According to PBE, Si$_4$TaTi$_3$ (space group Pmmm) (-0.8% uniaxial strain parallel to [100]) has a density of states within about 0.2 eV of the Fermi level of 0.571 states/eV per atom.
According to r2SCAN, Ni4SiGe3 (space group Pmn21) (+1.5% uniaxial strain along [001]) has a calculated band gap of 0.00 eV.
At the PBEsol level, CoIrNi$_2$Si$_4$ (space group Pm) shows a lattice constant a of 5.197 Å, a lattice constant b of 3.264 Å, a lattice constant c of 5.854 Å, a density of 8.043 g/cm³, a mean distance to the nearest neighbour of 2.294 Å and a β of the conventional cell of 90.06 °.
According to PBE, NiSbSn (space group Pbca) has a volume of 20.7 Å³/atom.
According to r2SCAN, Pb2CuMgO4 (space group P4/mmm) has a density of states within about 0.2 eV of the Fermi level of 0.140 states/eV per atom.
At the PBE level, FeGa$_2$Se$_4$ (space group P$\bar{4}$2m) (remark: not the ground state) shows a net moment of 0.57 μB/atom.
According to r2SCAN, K2InMnF6 (space group Fm-3m) has a largest spin moment on one atom of 4.520 μB.
At the PBEsol level, HfO$_6$Sr$_2$Ti (space group P4/m) shows a hole mass (harmonic mean over directions) of 1.211 m_e.
According to r2SCAN+D3(BJ), HfSnSe2Te2 (space group Pm) (+2.4% biaxial strain in the (100) plane) (remark: doubtful) has an energy relative to the unstrained cell of 10.55 meV/atom.
According to PBEsol, chromium tantalate (space group Pmn2$_1$) (AFM, alternating (001) planes) has a lattice constant a of 3.038 Å, a lattice constant b of 9.755 Å, a lattice constant c of 4.694 Å, a density of 7.088 g/cm³ and a mean distance to the nearest neighbour of 1.907 Å.
At the PBE level, MgO$_8$W$_2$Zn (space group P2) ((001) plane strained biaxially by +1%) shows a calculated smallest direct gap of 3.116 eV.
According to r2SCAN, Ta3NbN4 (space group C2/c) has an energy of formation of -1.28 eV/atom.
At the bond-order (force field) level, Cd$_3$Se$_2$Te (space group P3m1) (+1.2% shear, axes [1$\bar{1}$00] and [11$\bar{2}$0]) shows an energy relative to the unstrained cell of 0.247 meV/atom and a shear stress of 0.217 GPa.
According to PBE+D3, Ba2SnPbO6 (space group P4/mmm) has an energy of formation of -2.01 eV/atom.
According to r2SCAN, CrFeCo2N4 (space group Cm) has a shortest distance from N to its first shell of neighbours of 1.760 Å and a longest distance from N to its first shell of neighbours of 1.889 Å.
According to MACE-MPA-0 (machine-learned potential), Al$_2$CoCu (space group Fm$\bar{3}$m) (remark: without LO-TO splitting) has a top optical phonon of 316 cm-1.
According to PET-OMat-S (machine-learned potential), Pd$_7$Se$_2$ (space group P2$_1$/c) ((010) plane strained biaxially by -1.2%) has a volume of 16.0 Å³/atom. In the lab, unstrained Pd7Se2 (P21/c) shows a volume of 15.45 Å³/atom (diffraction).
According to PET-OMAD-S (machine-learned potential), Al$_2$BInN$_4$ (space group Pmm2) has an energy of formation of -0.37 eV/atom.
At the WC level, CN$_5$Ti$_6$ (space group P$\bar{3}$m1) shows an energy of formation of -2.02 eV/atom.
According to PBE, SmMnB4 (space group Pbam) has a lattice constant a of 5.972 Å, a lattice constant b of 11.56 Å and a lattice constant c of 3.467 Å. As measured, it has a = 5.981, b = 11.569, c = 3.474 Å (diffraction, on the paper's own axes).
According to GLLB-SC, SeTeZn$_2$ (space group P3m1) (-3.6% uniaxial deformation along [0001], cell otherwise fixed) has a mean electron mass of 0.14 m_e.
At the GFN1-xTB (tight binding) level, Mo$_2$S$_7$SeW$_2$ (space group P3m1) ((0001) plane strained biaxially by -1%) (remark: doubtful: it relaxed to a cell whose proportions differ from the given one's by over 8%) shows a volume of 17.2 Å³/atom.
According to PBEsol, ThPt2Si2 (space group I4/mmm) (-3.6% biaxial strain in the (100) plane) (remark: without LO-TO splitting) has a top optical phonon of 484 cm-1.
According to PBEsol, CrNb (space group Cmmm) has a density of states within about 0.2 eV of the Fermi level of 0.778 states/eV per atom and a mean Fermi velocity of 5.663 10⁵ m/s.